{"compound": "Y3MgN", "space_group": "Pm-3m", "method": "r2SCAN meta-GGA", "volume per atom [Å³ per atom]": 23.2}
{"compound": "Na2WO4", "space_group": "C2/c", "measured": "Na2WO4 (Fd-3m): volume = 13.59 Å³/atom (298 K, diffraction)", "method": "r2SCAN+rVV10", "volume per atom [Å³ per atom]": 13.0}
{"compound": "NaZn2ScS4", "space_group": "P-3m1", "method": "r2SCAN meta-GGA", "volume per atom [Å³ per atom]": 20.0}
{"compound": "InSnBr3", "space_group": "R3c", "method": "r2SCAN+rVV10", "volume per atom [Å³ per atom]": 33.8}
{"compound": "KCl", "space_group": "P6_3/mmc", "measured": "KCl (Fm-3m): volume = 31.08 Å³/atom (298 K, diffraction)", "method": "r2SCAN meta-GGA", "volume per atom [Å³ per atom]": 38.6}
{"compound": "MgRhB4", "space_group": "Cmmm", "method": "r2SCAN meta-GGA", "volume per atom [Å³ per atom]": 9.4}
{"compound": "Th2AsN2", "space_group": "I4/mmm", "method": "DFT (PBE)", "volume per atom [Å³ per atom]": 21.3}
{"compound": "InTaF6", "space_group": "R-3", "method": "r2SCAN+rVV10", "volume per atom [Å³ per atom]": 15.5}